Computed values

| Compound | Symmetry | System | Method | Result | measured |
|---|---|---|---|---|---|
| rhombohedral SbSiTe3 | R-3 | temperature: 300 | Boltzmann equation in PET-MAD, on a structure that the potential relaxed and DFT didn't | Tr(κ<sub>L</sub>)/3 at room temperature (BTE, ML interatomic potential) 2.72 W/(m K); lattice thermal conductivity along the most conductive direction at room temperature from the Boltzmann transport equation with a machine-learned potential 3.69 W/(m K); lattice thermal conductivity along the least conductive direction at room temperature (BTE, machine-learned potential) 0.79 W/(m K); anisotropy factor κ<sub>lat</sub>(max)/κ<sub>lat</sub>(min) at room temperature from the BTE with MLIP force constants 4.69; directionally averaged lattice thermal conductivity κ<sub>L</sub> of the isotopically pure crystal at room temperature from the phonon BTE with an ML potential 2.75 W/(m K); mean frequency-normalised phonon linewidth at room temperature from MLIP-based Boltzmann transport 1.30 % | thermal conductivity = 1 W/(m K) (polycrystal, 310 K, less the electrons' part) |
| HfGeTe<sub>4</sub> | Cmc2<sub>1</sub>, No. 36 | temperature: 300 | Boltzmann equation in PET-MAD, on a structure that the potential relaxed and DFT didn't | Tr(κ<sub>L</sub>)/3 at room temperature (BTE, ML interatomic potential) 2.57 W/(m K); directionally averaged lattice thermal conductivity κ<sub>L</sub> of the isotopically pure crystal at room temperature from the phonon BTE with an ML potential 2.61 W/(m K); mean frequency-normalised phonon linewidth at room temperature from MLIP-based Boltzmann transport 1.27 %; wave-like tunneling fraction of κ<sub>L</sub> at room temperature from the Boltzmann transport equation with a machine learning potential 1.45 %; four-phonon scattering rate normalized to the total rate for heat-carrying phonons at room temperature (BTE with MLP force constants) 5.3 %; MFP below which phonons contribute 50% of κ<sub>lat</sub> at room temperature (ML potential, BTE) 32.5 nm | - |
| sulvanite-type NbCu<sub>3</sub>Te<sub>4</sub> | - | temperature: 300 | Boltzmann equation in PET-MAD, on a structure that the potential relaxed and DFT didn't | Tr(κ<sub>L</sub>)/3 at room temperature (BTE, ML interatomic potential) 6.22 W/(m K); lattice thermal conductivity along the most conductive direction at room temperature from the Boltzmann transport equation with a machine-learned potential 6.22 W/(m K); lattice thermal conductivity along the least conductive direction at room temperature (BTE, machine-learned potential) 6.22 W/(m K); anisotropy factor κ<sub>lat</sub>(max)/κ<sub>lat</sub>(min) at room temperature from the BTE with MLIP force constants 1.00; directionally averaged lattice thermal conductivity κ<sub>L</sub> of the isotopically pure crystal at room temperature from the phonon BTE with an ML potential 6.34 W/(m K); mean frequency-normalised phonon linewidth at room temperature from MLIP-based Boltzmann transport 1.15 % | - |
| ZrSrN<sub>2</sub> | R-3m, No. 166 | temperature: 300 | Boltzmann equation in PET-MAD, on a structure that the potential relaxed and DFT didn't | Tr(κ<sub>L</sub>)/3 at room temperature (BTE, ML interatomic potential) 6.66 W/(m K); lattice thermal conductivity along the most conductive direction at room temperature from the Boltzmann transport equation with a machine-learned potential 6.94 W/(m K); lattice thermal conductivity along the least conductive direction at room temperature (BTE, machine-learned potential) 6.09 W/(m K); anisotropy factor κ<sub>lat</sub>(max)/κ<sub>lat</sub>(min) at room temperature from the BTE with MLIP force constants 1.14; directionally averaged lattice thermal conductivity κ<sub>L</sub> of the isotopically pure crystal at room temperature from the phonon BTE with an ML potential 6.71 W/(m K); mean frequency-normalised phonon linewidth at room temperature from MLIP-based Boltzmann transport 4.44 % | - |